{"compound": "willemite-II Si3N4", "method": "r2SCAN meta-GGA", "cell volume per atom [Å³/atom]": 9.6, "experiment": "Si3N4 (P63/m): volume 10.39 Å³/atom (150 K, diffraction)"}
{"compound": "ordered GeSe0.5S0.5", "space_group": "No. 26", "method": "HSE06 hybrid DFT", "calculated minimum vertical gap between the valence and conduction bands [eV]": 1.68, "experiment": "GeSe0.5S0.5 (alloy, Pnma): smallest direct gap 1.38 eV (polarised absorption and photoreflectance)"}
{"compound": "TiGeTe", "space_group": "No. 129", "method": "r2SCAN meta-GGA", "enthalpy of formation [eV atom⁻¹]": -0.62}
{"compound": "MgCdSi2As4", "space_group": "No. 7", "method": "r2SCAN+rVV10", "lowest zone-centre optical mode frequency [1/cm]": 47, "highest zone-centre vibrational frequency including the LO shift [1/cm]": 423}
{"compound": "Cs2NiVBr6", "space_group": "No. 225", "method": "r2SCAN+U+rVV10", "cell volume per atom [Å³/atom]": 29.1}
{"compound": "SrAuSn3", "space_group": "No. 107", "method": "r2SCAN meta-GGA", "cell volume per atom [Å³/atom]": 27.8}
{"compound": "KAlO2", "space_group": "No. 46", "method": "r2SCAN meta-GGA", "cell volume per atom [Å³/atom]": 14.5, "experiment": "KAlO2 (Pbca): volume 14.35 Å³/atom (300 K, diffraction)"}
{"compound": "RbCuO", "space_group": "No. 63", "method": "r2SCAN meta-GGA", "electronic dielectric permittivity ε_el (r2SCAN meta-GGA)": 3.67}